AsK3Se11Ta2 (Cc, #9) | HSEsol | ΔHf: -0.8 eV per atom
Ag2GeS3 (Cmc21, #36) | r2SCAN-L | calculated minimum direct band gap: 0.94 eV; vs experimental value: smallest direct gap = 2.13 eV (powder, UV-vis diffuse reflectance)
GdAlO3 perovskite (Pnma) | vdW-DF-cx | ΔHf: -3.5 eV per atom; vs experimental value: formation enthalpy = -1785 kJ/mol (perovskite, 298 K)
T′-CuNd2O4 (I4/mmm, #139) | revPBE+D3 (remark: without LO-TO splitting) | maximum zone-center phonon frequency (no LO-TO splitting): 506 1/cm; vs experimental value: highest zone-centre phonon = 511 cm⁻¹ (tetragonal T' structure, single crystal, infrared reflectivity)
CaTa2O6 (Pnma) | DFT-LDA | ΔHf: -3.4 eV per atom
AsYb (Fm-3m, #225) | DFT (r2SCAN) | cell parameter a: 5.777 angstrom; vs experimental value: a = 5.698 Å (NaCl type)
Ag2I4MoO14 (C2/c, #15) | vdW-DF2 | ΔHf: -0.7 eV per atom
alpha-Cr2O3, geometry optimized at the r²SCAN+U level | r2SCAN with its own U and V | Cr spin moment: 2.48 μB; vs experimental value: ordered moment = 2.76 μB (for Cr, extrapolated to 0 K)
CsCl-type CoHf | PET-OMat (a learned potential that was trained on PBE), at its own relaxed structure and not DFT's | ΔHf: -0.4 eV per atom; vs experimental value: formation enthalpy = -85.6 kJ/mol (298 K, direct synthesis calorimetry)
BaF4Zn (Cmc21, #36) | B3LYP | static εr: 13
Ni3Sn-type InSc3 | r2SCAN+rVV10 | ΔHf: -0.4 eV per atom
L21 Co2GaV | rev-vdW-DF2 | magnetization M: 0.5 μB per atom; vs experimental value: saturation moment per atom = 0.48 μB (L2_1 Heusler)
cubic Br6Rb2Te | DFT (r2SCAN) | volume: 36 Å³ per atom
Sr2YNbO6 (P21/c), on the r2SCAN+rVV10 structure | DFT (r2SCAN) | high-frequency dielectric constant ε∞: 4.23
Ga4GePb4S12 (P-421c, #114) | B3LYP | calculated minimum direct band gap: 3.84 eV; vs experimental value: band gap = 2.35 eV (optical spectrum)
Ge3Ta5 (I4/mcm, #140) | MS2 | volume: 16 Å³ per atom
O4PTb (I41/amd, #141) | hybrid DFT (HSE06) (remark: 4f levels left out) | calculated minimum direct band gap: 7.97 eV
tetragonal Br5CsPb2 | PBE0 | polycrystalline shear modulus G: 7.35 GPa | orientation-averaged Young's modulus: 18.3 GPa | isotropic Poisson's ratio: 0.245 | c11: 26.6 GPa | c12: 15.7 GPa | c13: 5.6 GPa
BaCrO4 (Pnma, #62) | PBE+U | volume: 16 Å³ per atom; vs experimental value: volume = 15.38 Å³/atom (diffraction)
Heusler alloy GeRu2Ti | DFT-LDA | cell parameter a: 5.969 angstrom; vs experimental value: a = 6.034 Å (polycrystal, 300 K, powder X-ray diffraction)
perovskite KZnF3 (Pm-3m) | r2SCANh | cell parameter a: 4.037 angstrom; vs experimental value: a = 4.055 Å
O6Ta2Zn (P42/mnm, #136) | r2SCANh | high-frequency dielectric constant ε∞: 4.79
Pb3Zr5 (P63/mcm, #193) | SCAN | ΔHf: -0.5 eV per atom; vs experimental value: formation enthalpy = -404 kJ/mol, or -0.524 eV per atom (give or take 0.032, by direct synthesis calorimetry)
zinc-blende HgTe | vdW-DF-cx | volume: 35 Å³ per atom; vs experimental value: volume = 33.50 Å³/atom (diffraction)
Ba2InSbSe5 (Cmc21, #36) | DFT (r2SCAN) | cohesive energy (Ec): 3.80 eV per atom
Au2Y (I4/mmm, #139) | BEEF-vdW | cell parameter a: 3.778 angstrom | c: 9.178 angstrom; vs experimental value: a = 3.691, c = 8.959 Å (MoSi2 type)
mixed-valence perovskite AuCsI3 | vdW-DF2 | cell parameter a: 8.643 angstrom | c: 12.527 angstrom; vs experimental value: a = 8.284, c = 12.092 Å (297 K, diffraction)
m-LaNbO4 | DFT-LDA | volume: 13 Å³ per atom; vs experimental value: volume = 13.95 Å³/atom (diffraction)
δ-NV | RPBE | V spin moment: 0.54 μB
CsCl-type TmZn | B3LYP | polycrystalline shear modulus G: 37.4 GPa | orientation-averaged Young's modulus: 94.1 GPa | isotropic Poisson's ratio: 0.258 | c11: 98.2 GPa | c12: 48.1 GPa | c13: 48.1 GPa; vs experimental value: shear modulus = 38.1 GPa (single crystal, 300 K, Hill average of measured single-crystal elastic constants), Young's modulus = 97 GPa (single crystal, 300 K, Hill average of measured single-crystal elastic constants), Poisson's ratio = 0.27 (single crystal, 300 K, Hill average of measured single-crystal elastic constants), C11 = 103 GPa (300 K), C12 = 55.23 GPa (300 K)
tetragonal AgGaS2 | r2SCAN+rVV10 | static εr: 9; vs experimental value: static permittivity = 8.37 (chalcopyrite)
AlNbO6Sr2 (Fm-3m, #225) | HSEsol | static εr: 25; vs experimental value: static permittivity = 19 (ceramic, at 8.3 GHz, sintered in oxygen)